TiSn₃S₂Se₆, Te-for-S substitution (next to 2 Sn and 1 Ti) in a sheet, 25% Te substitution by HSEsol → calculated widest band gap in the vicinity of the Fermi level 0.616 eV, calculated E_gap (HOMO-LUMO) 0.616 eV
BaSrTe₂(11-20) surface (space group R3m, No. 160), 7.0 Å thick film by DFT-HSE06 → average nearest-neighbor distance 3.249 angstrom, separation of the film's two opposite outermost atomic planes 4.788 angstrom, shortest interatomic distance 3.187 angstrom
ScCoP(0 1 0) surface (space group Pnma, No. 62), 5.6 Å thick film by MACE-MPA-0 (machine-learned potential) → surface energy γ 2.02 J m-2
In5Al3P7Sb (space group Pm), As substituting for P (site 7 of 7), 1 in 14 by WC (remark: doubtful: it includes the strain energy of another functional's geometry) → substitution energy E_sub 0.11 eV
ScPdSi (space group P31m, No. 157), Ta-for-Sc substitution, 1 out of 9 by rev-vdW-DF2 → mean density of states in a window of roughly ±0.4 eV centred on E_F 0.533 states/eV per atom
AlNbO₄ (space group P2₁2₁2, No. 18) by DFT-HSE06 → length of lattice vector a 4.491 angstrom, unit-cell edge length b 4.928 angstrom, length of lattice vector c 5.469 angstrom
tetragonal SiS2 (space group I-42d) by DFT-r2SCAN → length of lattice vector a 5.546 angstrom, length of lattice vector c 8.691 angstrom; vs experiment: a = 5.42, c = 8.718 Å (diffraction)
GeS₂ (space group P4₂/nmc, No. 137), Si-for-Ge substitution, 1 out of 8 by DD-PBE0 → calculated widest band gap in the vicinity of the Fermi level 2.545 eV, calculated E_gap (HOMO-LUMO) 2.545 eV; vs experiment: undoped GeS2 (phase not stated): band gap 3.4 eV